Computed values

As measured, unstrained MnSeO4 (α, NiSO4 type, Cmcm) has an ordered moment of 4.76 μB (for Mn, 5 K, neutron diffraction). LDA gives MnSeO4 in Cmcm (-2.25% biaxial strain in the (001) plane) a largest local spin magnetic moment μ_spin of 4.334 μB. BLYP gives the barium strontium cobalt oxide BaSrCo4O8 in P-3 a largest local spin magnetic moment μ_spin of 2.137 μB. r2SCAN gives the calcium vanadium oxide CaV3O6 in R3m a largest local spin magnetic moment μ_spin of 1.630 μB. HSE06 gives the hafnium titanium vanadium oxide Hf2TiVO8 in Imm2 a largest local spin magnetic moment μ_spin of 0.981 μB. As measured, unstrained CuV2O6 (triclinic, P-1) has an ordered moment of 0.72 μB (for Cu, 0 K, powder neutron diffraction with NMR extrapolation). PBEsol predicts that the copper vanadium oxide CuV2O6 in P-1 (biaxial ε∥ = -1.6%, (001) plane) has a largest local spin magnetic moment μ_spin of 0.562 μB, a ΔE vs. the undeformed cell of 2.357 meV atom⁻¹ and an average in-plane normal stress (+ tensile, − compressive) of -1.796 GPa. GAM predicts that the neptunium hydride NpH3 in P-3m1 (biaxial ε∥ = +2.4%, (0001) plane) has a largest local spin magnetic moment μ_spin of 3.770 μB. rev-vdW-DF2 predicts that NiC2N2SeS in Cm (120° spiral spin structure) has a largest local spin magnetic moment μ_spin of 1.184 μB. TASK predicts that the iron tantalum niobium oxide FeTaNbO6 in Cm (magnetic configuration: parallel) has a largest local spin magnetic moment μ_spin of 3.728 μB. N12 predicts that MnAs2O6 in P-31m (using the MnSb2O6 cell parameters) has a largest local spin magnetic moment μ_spin of 4.497 μB. Experiment gives Ni2GeO4 (Fd-3m) an ordered moment of 2.2 μB (spinel, for Ni, neutron diffraction). mBEEF predicts that spinel Ni2GeO4 has a largest local spin magnetic moment μ_spin of 1.669 μB and a median of the energy distribution of optical transitions of 7.899 eV. LDA+U predicts that the manganese chloride MnCl3 in R-3 has a largest local spin magnetic moment μ_spin of 3.824 μB. r2SCAN-L predicts that FeCuSbAsO6 in R3 has a largest local spin magnetic moment μ_spin of 1.715 μB. r2SCAN predicts that the W-Ru compound WRu in Pm-3m (using the TiRu cell parameters) has a largest local spin magnetic moment μ_spin of 0.711 μB. r2SCAN gives the lanthanum cobalt oxide La3Co2O7 in Cmcm a largest local spin magnetic moment μ_spin of 2.270 μB. r2SCAN+rVV10 predicts that MnV2O2F8 in C2/m (at 1 gigapascals) has a largest local spin magnetic moment μ_spin of 4.469 μB. Experimentally, unstrained Mn2V2O7 (alpha, triclinic, P-1) has an ordered moment of 5.19 μB (single crystal, for Mn, 4 K, single-crystal neutron diffraction refinement). WC+U gives β-Mn2V2O7 in C2/m (-2.4% biaxial (001) strain at constant perpendicular cell length) a largest local spin magnetic moment μ_spin of 4.374 μB. HSE06 predicts that La2Mn2O5 in Pbam (+1.5% shear strain between [001] and [010]) has a largest local spin magnetic moment μ_spin of 3.988 μB. In the lab, CoTeMoO6 (P21212) shows an ordered moment of 3.59 μB (for Co, 2 K, powder neutron diffraction). rVV10 predicts that CoTeMoO6 in P2_12_12 (remark: not the ground state) has a largest local spin magnetic moment μ_spin of 2.557 μB. BEEF-vdW predicts that C14H10Br4FeS9 in P-1 (at 4 gigapascals) (remark: doubtful: the cell isn't fully relaxed) has a largest local spin magnetic moment μ_spin of 3.630 μB. DD-PBE0 gives CsCrSe2 in R-3m a largest local spin magnetic moment μ_spin of 3.092 μB. Measurements on CrCl3 (R-3) find an ordered moment of 2.86 μB (single crystal, for Cr, 5.5 K, single-crystal neutron diffraction). TPSS gives rhombohedral CrCl3 a largest local spin magnetic moment μ_spin of 2.869 μB. MS-PBEl predicts that the titanium vanadium tin sulfide TiVSn2S8 in P2/m (biaxial ε∥ = +2%, (001) plane) has a largest local spin magnetic moment μ_spin of 1.074 μB. PBEsol gives the uranium tungsten boride UWB4 in Cmmm (remark: doubtful) a largest local spin magnetic moment μ_spin of 0.510 μB. r2SCAN+D3(BJ)-ATM predicts that the scandium vanadium oxide ScVO3 in Pnma has a largest local spin magnetic moment μ_spin of 1.592 μB. Measurements on Cs2MnCl4 (I4/mmm) find an ordered moment of 4.9 μB (α (low-temperature, K2NiF4 type), for Mn, 4.2 K, neutron diffraction). LDA+U predicts that the cesium manganese chloride Cs2MnCl4 in I4/mmm (remark: not the ground state) has a largest local spin magnetic moment μ_spin of 4.598 μB. r2SCAN gives the cobalt zinc boride Co3Zn2B2 in Cmmm (magnetic moments reversed on every other (001) plane) a largest local spin magnetic moment μ_spin of 1.422 μB. vdW-DF2 predicts that Fe4Sb5O13 in P-1 (remark: not the ground state) has a largest local spin magnetic moment μ_spin of 3.950 μB. When BiCrO3 (C2/c) is measured, the ordered moment is 2.55 μB (for Cr, by neutron diffraction). PBEsol gives the bismuth chromium oxide BiCrO3 in R3c (remark: not the ground state) a largest local spin magnetic moment μ_spin of 2.743 μB. B3PW91 gives GdInSe2 in R-3m a largest local spin magnetic moment μ_spin of 6.863 μB. In experiments on unstrained Pu2O3 (β, hexagonal La2O3 type, P-3m1), the ordered moment is 0.85 μB (for Pu). r2SCAN+SOC gives the plutonium oxide Pu2O3 in P-3m1 (+2.4% axial strain in the [11-20] direction) a largest local spin magnetic moment μ_spin of 4.811 μB and a maximum absolute local orbital moment of 1.527 μB. r2SCAN gives beta-oxygen (O) (biaxial ε∥ = -1%, (0001) plane) a largest local spin magnetic moment μ_spin of 0.653 μB. PBEsol+SOC gives the cobalt titanium fluoride CoTiF6 in Fm-3m a largest local spin magnetic moment μ_spin of 2.710 μB and a maximum absolute local orbital moment of 0.301 μB.